Within DFT-r2SCAN, rutile germanium oxide (No. 136) (uniaxially strained by +2.4% along [110], zero transverse strain) is found to have a ⟨dNN⟩ of 1.886 Å, a minimum first-shell coordination distance d_min of Ge of 1.878 Å and a longest Ge–neighbour distance in the first coordination sphere of 1.963 Å.
Within DFT-HSE06, VGa (Cmcm) (+1.5% biaxial strain in the (001) plane) (remark: without LO-TO splitting) is found to have a top zone-centre optical mode of 318 cm-1.
Within DFT-r2SCAN, SnGaCuSe4 (No. 82) is found to have a lowest zone-center optical phonon frequency (negative if imaginary) of 68.36 cm-1, an isotropic average of the lattice thermal conductivity tensor at room temperature of 5.398 W/(m K), an in-plane (⊥ c) lattice thermal conductivity at room temperature of 4.814 W/(m K), a phonon thermal conductivity along the c-axis at room temperature of 6.566 W/(m K) and an average κL at room temperature (isotopically pure) of 5.498 W/(m K).
Within r2SCAN+SOC, LaW2SiGeC (P4mm) is found to have a DOS near EF (about ±0.4 eV) of 0.384 states/eV per atom and a formation energy referenced to the P4/mmm phases of LaW2Si2C and LaW2Ge2C of -7.517 meV/atom.
Within DFT-PBEsol, AlGaIn4N6 (No. 156) (remark: without LO-TO splitting) is found to have a top zone-centre optical mode of 751 cm-1.
Within rVV10, InGaS3 (Cmc21) (-2% uniaxial strain along [100]) is found to have a calculated Eg of 1.36 eV. Measurements on unstrained InGaS3 (P61) find a band gap of 2.73 eV (imaging spectroscopic ellipsometry).
Within DFT-PBEsol, GaIn5P6 (No. 157) is found to have a hole conductivity effective mass (directional harmonic mean) of 0.163 m_0, a Hill-averaged shear modulus GH of 34.28 GPa, an E_VRH of 88.26 GPa, a second-order elastic constant C11 of 118.5 GPa and a second-order elastic constant C12 of 49.70 GPa.
Within r2SCAN0+SOC, Y2AlInO6 (P21/c) (on the lattice of Sc2AlInO6) is found to have a calculated Eg of 8.02 eV.
BaIr2O6 (P-31m) was studied in MACE-MPA-0 (machine-learned potential), where its enthalpy of formation equals -1.44 eV/atom.
PdB (No. 63) was studied in DFT (LDA), where its DOS near EF (about ±0.2 eV) equals 0.322 states/eV per atom and its average Fermi velocity equals 5.622 10⁵ m/s.
Al2NP (Pmn21) (+3% biaxial strain in the (001) plane) was studied in DFT-HSE06, where its calculated Eg equals 1.01 eV.
Within DFT-r2SCAN, AlNaRbCsH6 (No. 216) (+1% biaxial strain in (001), no Poisson relaxation) is found to have an energy relative to the unstrained structure of 0.556 meV/atom and a mean in-plane normal stress in the tension-positive convention of 0.578 GPa.